GeSi5C2 (R3m) (+2% biaxial strain in the (0001) plane, other dimensions held) was studied in DFT (LDA), where its theoretical Eg equals 0.0 eV.
As measured, Ag2GePbS4 (Ama2) has a band gap of 1.68 eV (orthorhombic). Within mBJ, orthorhombic Ag2GePbS4 (Ama2, #40) is found to have a theoretical Eg of 2.0 eV.
Measurements on TeZn (P63mc) find a band gap of 2.3 eV (nanostructure, micro-photoluminescence of single nanowires at room temperature). wurtzite TeZn was studied in DFT-PBEsol, where its theoretical Eg equals 1.3 eV.
HfSSe (P3m1) was studied in rVV10, where its theoretical Eg equals 0.7 eV.